{"compound": "W2VO6", "space_group": "P4_2/mnm", "method": "HSE", "electronic density of states near the Fermi level (within about 0.4 eV) [states/eV per atom]": 0.084, "spin polarisation of the electronic states near the Fermi level [%]": 9.08, "polycrystalline shear modulus in the Voigt-Reuss-Hill approximation [GPa]": 135.4, "VRH Young's modulus [GPa]": 350.2, "elastic stiffness constant C11 [GPa]": 406.7, "elastic stiffness constant C12 [GPa]": 280.6}
{"compound": "UFe2In", "space_group": "Fm-3m", "method": "r²SCAN+SOC", "remark": "doubtful", "electronic density of states near the Fermi level (within about 0.2 eV) [states/eV per atom]": 1.761, "largest single-site spin moment (m_max) [μB]": 2.347, "max. abs. orbital moment on a single atom [μB]": 1.104}
{"compound": "Ti3Ru2Cu", "space_group": "P4/mmm", "system": "+2.4% uniaxial strain along [001]", "method": "r²SCAN", "theoretical E_gap [eV]": 0.0}
{"compound": "InGa3As2P2", "space_group": "Pmm2", "method": "r²SCAN", "theoretical E_gap [eV]": 1.1}
{"compound": "Mo2Ag2CoAl3", "space_group": "P4mm", "method": "PBEsol+SOC", "magnetization M [μB/atom]": 0.3}
{"compound": "V2Al", "space_group": "I4/mcm", "method": "HSE", "magnetization M [μB/atom]": 0.4}
{"compound": "MnFeCoNi", "space_group": "R3m", "system": "biaxially strained by +3% in the (0001) plane", "method": "MEAM (force field)", "mean atomic volume [Å³ per atom]": 12}
{"compound": "MgGeN2", "space_group": "R-3m", "method": "r²SCAN+D3(BJ)", "enthalpy of formation [eV atom⁻¹]": -0.6}
{"compound": "Ti2CoAl4", "space_group": "Cm", "method": "r²SCAN", "electronic density of states near the Fermi level (within about 0.2 eV) [states/eV per atom]": 0.662}
{"compound": "SrCaTi2O6", "space_group": "I-42m", "method": "GGA-PBEsol", "remark": "doubtful", "average electron effective mass [m₀]": 0.82}
{"compound": "CsRbCu2F6", "space_group": "I422", "method": "MS-B86bl", "enthalpy of formation [eV atom⁻¹]": -1.9}
{"compound": "HfSn3SSe7", "space_group": "P3m1", "method": "r²SCANh", "theoretical E_gap [eV]": 1.3}
{"compound": "Zr4Ru", "space_group": "R-3m", "system": "with the lattice vectors of Ti4Ru", "method": "r²SCAN", "electronic density of states near the Fermi level (within about 0.2 eV) [states/eV per atom]": 0.628}
{"compound": "GeSi5", "space_group": "P3m1", "system": "on the lattice of SnSi5", "method": "DFT-LDA", "theoretical E_gap [eV]": 0.4}
{"compound": "CrSi", "space_group": "Pm-3m", "method": "revTPSS", "mean atomic volume [Å³ per atom]": 12, "experimental value": "CrSi (P213): volume 12.33 Å³/atom (diffraction)"}
{"compound": "In4SiO8", "space_group": "C2/m", "system": "pressurized to 12 GPa", "method": "mBJ", "remark": "doubtful", "reciprocal of the direction-averaged inverse hole effective mass [m₀]": 6.088}